As measured, bulk Li2O (Fm-3m) has a band gap of 8.0 eV. We ran GGA-PBE on α-dilithium oxide(111) surface (16.0 Å film) and found that its calculated band gap E_g is 2.96 eV.
When a 2D form of MoSSe in Imm2 (2 layers) is calculated with optB88-vdW, the directionally averaged hole effective mass (harmonic mean) is 1.157 m_0.
We ran GGA-PBE on ilmenite-type magnesium metastannate and found that its shear modulus (VRH average) is 74.28 GPa, its E_VRH is 189.7 GPa, its single-crystal elastic constant C11 is 272.3 GPa, its single-crystal elastic constant C12 is 113.9 GPa, its single-crystal elastic constant C13 is 74.24 GPa and its single-crystal elastic constant C33 is 221.2 GPa.
When the point defect C_{N} in wurtzite boron nitride (1 in 18) is calculated with GGA-PBEsol, the cell length a is 2.547 angstrom, the unit-cell edge length c is 4.222 angstrom, the avg. dopant–NN distance (4 neighbors) is 1.581 angstrom and the relative change in volume per atom is 0.798 %.
We ran MACE-MPA-0 (machine-learned potential) on SrCaMg4 in P63mc and found that its shear sound speed (polycrystalline) is 2.856 km/s and its Θ_D (elastic) is 304.1 K.
When the (110) surface of 3C-SiC in F-43m (7.7 Å film, hydrogen-capped) is calculated with HSE06@PBE, the EA is 2.67 eV.
When ordered Sn0.5Ge0.5O2(001) surface in I4_1/a (8.2 Å film) is calculated with GGA-PBE, the EA is 6.73 eV.
When ordered Mg0.25Zn0.75O in R3m is calculated with GGA-PBEsol, the average volume per atom is 11.9 Å³ per atom.
When a neutral Nb vacancy (3-fold site) in Nb4C3 in R-3m (28-atom cell, Nb-rich) is calculated with GGA-PBE (remark: doubtful: it includes the strain energy of another functional's geometry), the defect formation energy is 3.81 eV.
When intermetallic NbW in Cmmm is calculated with GGA-PBE, the near-Fermi-level density of states (DOS, window half-width ≈ 0.2 eV) is 0.675 states/eV per atom and the ⟨v_F⟩ is 7.002 10⁵ m/s.
Measurements on SrF2 (Fm-3m) find a volume of 16.26 Å³/atom (diffraction). We ran PET-MAD-S 1.6 (machine-learned potential) on strontiofluorite (strontium difluoride) and found that its average volume per atom is 16.2 Å³ per atom.
We ran PET-MAD-S 1.6 (machine-learned potential) on La2Pt4Ga3Al3 in P6/mmm and found that its shear modulus (VRH average) is 51.31 GPa, its E_VRH is 132.7 GPa, its single-crystal elastic constant C11 is 165.8 GPa, its single-crystal elastic constant C12 is 69.00 GPa, its single-crystal elastic constant C13 is 67.75 GPa and its single-crystal elastic constant C33 is 232.9 GPa.
As measured, NbC (Fm-3m) has a work function of 4.1 eV. We ran r²SCAN on cubic columbium carbide(001) surface (11.1 Å film) and found that its workfunction is 3.62 eV.
We ran GGA-PBEsol on the point defect C_{N} (site 3 of 8) in ordered Ge0.5Si2.5N4 in Pm (1 in 16) (remark: doubtful) and found that its total spin moment per cell is 1 μB.
We ran revTPSS on titanium tungsten aluminum carbide (TiW3Al2C2) in P-3m1 and found that its near-Fermi-level density of states (DOS, window half-width ≈ 0.4 eV) is 0.452 states/eV per atom.
When the point defect Sb_{Cd} in alpha-anhydrous cadmium sulfate (1 in 4) is calculated with GGA-PBE, the substitution energy is 2.52 eV.